Simulation summary

Calculations on a Si dopant on an Al site (site 2 of 3) in SrGa2Al6 in #123 (1-in-24 replacement) with WC yield a mean density of states in a window of roughly ±0.4 eV centred on E_F of 0.440 states/eV per atom.
With MS-PBEl, we obtain for neutral antisite Cr on the vanadium sublattice (8-fold site) in V4W3Cr in #123 (32 atoms per supercell) a mean density of states in a window of roughly ±0.4 eV centred on E_F of 0.869 states/eV per atom.
Calculations on a two-dimensional crystal of Ti2VSn2S10 in #12 (2-layer slab) with r2SCAN yield a magnetic moment per atom of 0.07 μB per atom.
Calculations on a Sb dopant on a Si site (5-fold site) in CaCu4Si3 in #123 (1-in-12 replacement) with vdW-DF2 (remark: doubtful: it includes the strain energy of another functional's geometry) yield an energy of substitution of 0.16 eV.
Calculations on Ti3Cu4Si2 (10-10) in #189 (20.9-Å-thick slab) with HSE06 yield a mean density of states in a window of roughly ±0.2 eV centred on E_F of 0.338 states/eV per atom.
With r2SCAN, we obtain for a neutral Ir vacancy (13-fold site) in TaIr3Al2 in P4/mmm (24-atom cell) a mean density of states in a window of roughly ±0.4 eV centred on E_F of 0.324 states/eV per atom.
Calculations on YCu2Zn (100) in #62 (3.4-Å-thick slab) with HSE12+SOC yield a calculated E_gap of 0.00 eV.
With PBEsol, we obtain for Sc2SbS (11-20) in #160 (5.6-Å-thick slab) a surface energy γ of 1.15 J m⁻².
With r2SCAN+D3(BJ), we obtain for P substituting for S (site 4 of 5) in Hf2TaS5Te in P3m1 (1 in 20) a cell length a of 3.582 Å, a c-axis length of 18.06 Å, a ⟨d⟩ from the doped site to its 3 NNs of 2.538 Å and a relative variation of the volume per atom of -0.693 %.
Calculations on a neutral vacant Mo site (site 3 of 4) in TaW5Mo3 in #2 (pure-element reservoirs, 36-atom supercell) with HSE06 (remark: doubtful: it includes the strain energy of another functional's geometry) yield a formation energy E_f of 4.42 eV.
With r2SCAN, we obtain for D022 VPt3 in I4/mmm a cell length a of 3.862 Å and a c-axis length of 7.898 Å. As measured, it has a = 3.861, c = 7.824 Å (diffraction).
With HSE06, we obtain for Ta7GeCo4 in Cm (middle pair) (remark: doubtful: it includes the strain energy of another functional's geometry) an E(pair) − E(isolated defects) of -0.188 eV.
With PET-OMAD-S (machine-learned potential), we obtain for NbAuSe2 in #194 (remark: without LO-TO splitting) a highest-frequency Γ mode without LO–TO splitting of 347 1/cm.
With DD-r2SCANH, we obtain for InGa6As7 in #119 a calculated largest gap near E_F of 1.124 eV and a calculated HOMO-LUMO gap of 1.124 eV.
Calculations on a Se dopant on a S site (site 1 of 2) in cadmium sulfide (CdS) in #59 (1-in-12 replacement) with HSE06 (remark: doubtful: it includes the strain energy of another functional's geometry) yield an energy of substitution of 0.01 eV.
With vdW-DF-cx, we obtain for Ta3Pd in #223 (remark: doubtful: the average over energy may be far from the value at the Fermi level itself, and can even change the other way) a mean density of states in a window of roughly ±0.4 eV centred on E_F of 0.990 states/eV per atom.